Calculated properties

formula; space group; system; method; remark; result; expt.
Sr2ZrRuO6; P4/mmm; -; GGA-PBE; -; volume 13.4 Å³/atom; -
InGaSeTe; P-6m2; +1% biaxial strain in the (0001) plane; PET-OMat-S+D3(BJ) (machine-learned potential); -; "energy relative to the unstrained cell 1.441 meV/atom; mean in-plane stress, positive in tension 0.747 GPa"; -
Zr2NbN3; C2/c; -; GGA-PBE; -; "density 7.517 g/cm³; mean distance to the nearest neighbour 2.251 Å; lattice constant a 5.570 Å; lattice constant b 9.637 Å; lattice constant c 5.526 Å; β of the conventional cell 109.0 °"; -
Co3PtPd8Ni4; R3m; at 16 GPa; GGA-PBEsol; -; change in volume -6.124 %; -
BaCaTi2O6; Amm2; -; PBE+U; -; mean electron effective mass 0.78 m_e; -
VGe3; Pm-3n; +2.4% uniaxial strain along [111]; SCAN; doubtful; "energy relative to the unstrained cell 0.438 meV/atom; uniaxial stress, positive in tension 0.770 GPa"; -
GeZr2SnO8; Amm2; -; GGA-PBEsol; -; formation energy -2.52 eV/atom; -
Ga2AlBAs4; P3m1; -3% uniaxial strain along [1-100]; GGA-PBE; -; volume 20.9 Å³/atom; -
Pb2F2ClBr; P4mm; +3% uniaxial strain along [100], other dimensions held; r²SCAN; -; "mean electronic relative permittivity 4.360; long-wavelength refractive index (mean over directions) 2.088"; -
A-type Lu2O3; -; -; r²SCAN; -; calculated band gap 4.75 eV; Lu2O3 (Ia-3): band gap 5.5 eV (optical edge)
PbSiGe2; P3m1; -; MACE-MPA-0 (machine-learned potential); -; lowest optical phonon at the zone centre (negative if imaginary) 30.09 cm⁻¹; -
hcp Al; -; -; GGA-PBE; -; volume 16.6 Å³/atom; Al (Fm-3m): volume 16.41 Å³/atom (diffraction)
SnSSe; -; two-dimensional (2D) nanosheet; CHGNet 0.3.0 (machine-learned potential); without LO-TO splitting; highest zone-center phonon frequency 238 cm-1; -
W3HfSe5Te3; Pm; -; PBE+D3(BJ); -; density of states within about 0.4 eV of the Fermi level 0.362 states/eV per atom; -
WSiC2; R3m; -; PET-OMAD-S (machine-learned potential); -; elastic constant C44 63.02 GPa; -
Ru4GeSi; P-6m2; -; GGA-PBEsol; -; "density of states within about 0.2 eV of the Fermi level 1.329 states/eV per atom; spin polarisation near the Fermi level -21.83 %; largest spin moment on one atom 0.479 μB"; -